At the r²SCAN+D4 level, BiAl2Te3 (space group P-3m1) shows a theoretical density of 5.59 g cm⁻³ and an energy above the convex hull of competing phases of 70 meV per atom.
At the DFT-r2SCAN level, Ni₃Be₂Zn (space group P4/mmm) shows a B0 of 187 GPa.
At the r²SCAN+U level, Cu2PdO2 (space group P2/m) shows a theoretical energy band gap of 0.3 eV.
According to DFT-r2SCAN, GeSb₄S₇ (space group P3̄m1) has a r2SCAN electron-phonon coupling constant λ at a doping of 0.1 holes per atom of 1.12, a logarithmic average frequency of the Eliashberg function α²F(ω) from r2SCAN with 0.1 doped holes per atom of 10.5 meV, a Tc (anisotropic, r2SCAN, 0.1 holes/atom) of 11.8 K and a r2SCAN Tc for p-type doping of 0.1 holes per atom of 10.3 K.
At the DFT-r2SCAN level, Na2AuP (space group Cmcm) (temperature: 300) shows a κph ∥ c (300 K, BTE, r2SCAN) of 1.44 W m-1 K-1.
According to DD-r²SCANH with spin-orbit coupling, CuBe₂GaTe₄ (space group I4̄) has an offset of the lowest direct gap above the band gap computed with DD-r²SCANH of 0.24 eV.
At the r²SCAN+rVV10 level, the (110) surface of Ta₂WSi₆ (space group I4/mmm) shows an electron work function of 4.2 eV.
At the a photodiode's simulation (drift-diffusion, with HSE06's gap and AMSET on r²SCAN's bands) level, Ba15SrBi8Al8O48 (space group F-43m) (wavelength: 580, thickness: 500, diameter: 5, bias: 0, gap: HSE06, bands: semilocal) shows a photodiode 3 dB bandwidth of 27.32 GHz, a quantum efficiency at a wavelength of 580 nm of 97 %, an efficiency-bandwidth product of 26.59 GHz and a saturation photocurrent density of 2340.8 A/cm².
At the DFT-r2SCAN level, the (100) surface of V₄NiB₄ (space group C2/m) (no spin) shows a γ_surf of 4.1 J m⁻².
According to DFT-r2SCAN, ZnGa₂GeN₄ (space group Pc) has an atomic volume of 11 Å³ per atom.
At the DFT-r2SCAN level, ScNi (space group Pm3̄m) shows a B0 of 117 GPa.
According to DFT-r2SCAN, the (110) surface of ordered WGe₀.₅Si₁.₅ (space group P4mm) has an electron work function of 4.3 eV.
According to r²SCAN+U, Mn₃TiO₈ (space group Pm) has a theoretical density of 4.55 g cm⁻³ and an energy above the convex hull of competing phases of 29 meV per atom.
At the r²SCAN+rVV10 level, AgCuZnAlSe₄ (space group P3m1) shows an atomic volume of 23 Å³ per atom.
According to isotropic Eliashberg theory in r²SCAN, La3Rh9SiB5 (space group P-62m) (spin-orbit: if heavy) has a r2SCAN-based isotropic Migdal–Eliashberg critical temperature corrected for spin-orbit interaction where applicable of 3.5 K.
According to Boltzmann equation in PET-MAD, on a structure that the potential relaxed and DFT didn't, Mg6GeO8 (space group Fm-3m) (temperature: 300) has a relative coherence contribution to the lattice thermal conductivity at 300 K (BTE, machine-learned potential) of 4.24 %, a relative contribution of four-phonon processes to the scattering of heat-carrying modes at 300 K, from the Boltzmann transport equation with a machine-learned potential of 2.9 %, a phonon mean free path at which the normalized cumulative κL reaches 0.5 (BTE with an MLFF, T = 300 K) of 43.9 nm, a lattice contribution to the a-axis thermal conductivity at 300 K (MLFF + BTE) of 15.20 W m-1 K-1, a MLIP-based phonon thermal conductivity in the b direction at 300 K from Boltzmann transport theory of 15.20 W m-1 K-1 and a c-axis lattice thermal conductivity at 300 K from the Boltzmann transport equation with a machine-learned potential of 15.20 W m-1 K-1.
At the DFT-r2SCAN level, Zr₈Ta₃SbO₂₆ (space group P1) shows a formation energy per atom of -3.3 eV per atom.
According to first-order quasi-harmonic phonons in HSE06 (with r²SCAN's k-mesh correction), phenakite (beryllium silicate) has a HSE06 equilibrium volume at 300 K with phonon contributions of 8.88 Å³ per atom and a fraction of the positive contribution to thermal expansion canceled by modes with negative Grüneisen parameters at 300 K (HSE06) of 4 %. In the lab, Be2SiO4 (R-3) shows a volume of 8.75 Å³/atom (298 K, diffraction).
At the Boltzmann equation in PET-OMat, on a structure that the potential relaxed and DFT didn't level, FeAu₂RhO₄ (space group R3̄m) (temperature: 300) shows a mean phonon thermal conductivity κph at 300 K from the Peierls-Boltzmann equation with a learned interatomic potential of 27.17 W m-1 K-1, a κph at 300 K along the most thermally conductive direction, from the BTE using a machine learning potential (MLP) of 29.81 W m-1 K-1, a lowest directional lattice thermal conductivity at 300 K from the Boltzmann transport equation with a machine-learning interatomic potential of 25.86 W m-1 K-1, a ratio of largest to smallest principal lattice thermal conductivity at 300 K from the phonon Boltzmann equation with a machine-learnt potential of 1.15, an average lattice thermal conductivity without isotope scattering at 300 K from the Boltzmann transport equation with a machine-learned interatomic potential of 27.21 W m-1 K-1 and an avg. phonon linewidth/frequency (300 K, BTE, ML potential) of 1.13 %.
At the DFT-r2SCAN level, the (010) surface of ordered Hf₁.₅Zr₁.₅N₄ (space group Pmmn) shows an ionization potential (IP) of 5.3 eV.
According to r²SCAN+D4, ordered DyAlTe₀.₅Se₂.₅ (space group Amm2) has a lowest optical phonon frequency of 60 1/cm, a highest Γ-point phonon frequency including LO–TO splitting of 381 1/cm, a summed width of the hyperbolic frequency windows of 205 1/cm and a lowest polar transverse optical phonon frequency ωTO of 60 1/cm.
According to r²SCAN+rVV10, Li₂Ag₄PbBr₈ (space group C2/m) has a net spin moment of 0.0 μ_B/atom.
According to DFT-r2SCAN, the (101) surface of LiCrO2 (space group Pnma) has a γ_surf of 1.2 J m⁻².
According to DFT-r2SCAN, the (121) surface of Sc2NbC3 (space group Immm) has a γ_surf of 1.7 J m⁻².
According to DFT-r2SCAN, Zr₁₀Co₉CuSn₂Bi₈ (space group P4̄) has a net spin moment of 0.0 μ_B/atom.
At the DFT-r2SCAN level, Pb3O4 (space group Pbam) shows a lattice contribution to the thermal conductivity at 300 K, maximized over direction (Boltzmann equation, r2SCAN functional) of 3.04 W m-1 K-1.
According to r²SCAN+rVV10 with independent particles and HSE06's gap, at long wavelengths, Lu₂ZnS₄ (space group Fd3̄m) has an IPA birefringence Δn(0) in the static limit of 0.000 and an index of refraction n(λ → ∞) at the independent-particle level of 2.42.
At the DFT-PBEsol level, the (311) surface of VNiBe₂ (space group Fm3̄m) shows a γ_surf of 2.5 J m⁻².
At the DFT-r2SCAN level, the (121) surface of LiCoB₄ (space group Pbam) shows a γ_surf of 2.0 J m⁻².
At the HSEsol level, MgIn₂SnO₆ (space group R3) shows a formation energy per atom of -1.9 eV per atom.
At the r²SCAN+rVV10 level, KAgGaAlO₄ (space group P2₁) shows a B0 of 77 GPa.
According to DFT-HSE06, RbInS₂ (space group C2/c) has a theoretical energy band gap of 3.3 eV.